Computed values

Calculations on Ba2Se3 (barium selenide) (space group No. 2) with PET-OMat-S (machine-learned potential) (remark: doubtful: it relaxed to a cell whose proportions differ from the given one's by over 8%) yield a cell volume per atom of 35.3 A^3/atom. Calculations on the Ba-Pd-Ga compound BaPd3Ga2 (space group No. 191) with HSE yield a cell volume per atom of 19.4 A^3/atom. With r²SCAN, we obtain for the Ti-Ag-Zn compound TiAg2Zn (space group No. 139) a cell volume per atom of 16.1 A^3/atom. With r²SCAN+D3(BJ)-ATM, we obtain for Sn2ZrS3Se3 (space group No. 156) (+1.5% uniaxial strain along [11-20]) a cell volume per atom of 24.9 A^3/atom. With HSE, we obtain for the Ti-Nb-V-Zn compound Ti6NbV2Zn3 (space group No. 65) a cell volume per atom of 15.8 A^3/atom. With r²SCAN, we obtain for ordered SrS0.5Se0.5 (space group No. 166) a cell volume per atom of 29.2 A^3/atom. With PET-OMat-S (machine-learned potential), we obtain for the La-Zr-Ni compound LaZr2Ni (space group No. 123) a cell volume per atom of 22.1 A^3/atom. Calculations on the Ir-Cu compound IrCu (space group No. 129) with GGA-PBEsol yield a cell volume per atom of 12.8 A^3/atom. Calculations on ordered Ga0.125Al0.875Sb (space group No. 156) with r²SCAN+rVV10 yield a cell volume per atom of 29.1 A^3/atom. Calculations on CdO (cadmium oxide) (space group No. 225) (-0.75% biaxial strain in the (110) plane) with PET-OMAD-S (machine-learned potential) yield a cell volume per atom of 12.9 A^3/atom. In experiments on unstrained CdO (Fm-3m), the volume is 12.95 Å³/atom (diffraction). With SevenNet-0 (machine-learned potential), we obtain for the Zr-Pt-Pd-In compound ZrPtPdIn (space group No. 216) a cell volume per atom of 18.4 A^3/atom. With MACE-MPA-0 (machine-learned potential), we obtain for FeSi-type ReSi a cell volume per atom of 14.0 A^3/atom. When it is measured, the volume is 13.61 Å³/atom (diffraction).